First-principles data

| compound | space group | theory | V/N [Å3/atom] | experiment |
|---|---|---|---|---|
| 1T-TiSe₂ | - | OFR2 | 21.8 | volume = 21.60 Å³/atom (diffraction) |
| B1 HoN | - | PBE | 14.5 | volume = 14.47 Å³/atom (diffraction) |
| rhombohedral SbI3 | R-3 | BEEF-vdW | 48.9 | volume = 42.20 Å³/atom (diffraction) |
| spinel Sn₃N₄ | - | AM05 | 13.2 | - |
| L10 PtHg | - | SCAN | 17.3 | volume = 16.88 Å³/atom (diffraction) |
| zinc blende CuCl | - | PBE0 | 20.1 | volume = 19.90 Å³/atom (diffraction) |
| orthorhombic CsLiSO₄ | Pnma | BEEF-vdW | 17.3 | volume = 16.25 Å³/atom (diffraction) |
| orthorhombic CaPtO₃ | Cmcm | optB86b-vdW | 11.5 | volume = 11.40 Å³/atom (diffraction) |
| spinel LiTi2O4 | Fd-3m | BEEF-vdW | 10.8 | volume = 10.55 Å³/atom (diffraction) |
| CaB6 | Pm-3m | HSE06+D3 | 9.8 | volume = 10.21 Å³/atom (diffraction) |
| NiB | Cmcm | r2SCANh | 7.8 | volume = 8.02 Å³/atom (diffraction) |
| Zr₂InC MAX phase | - | BEEF-vdW | 18.6 | - |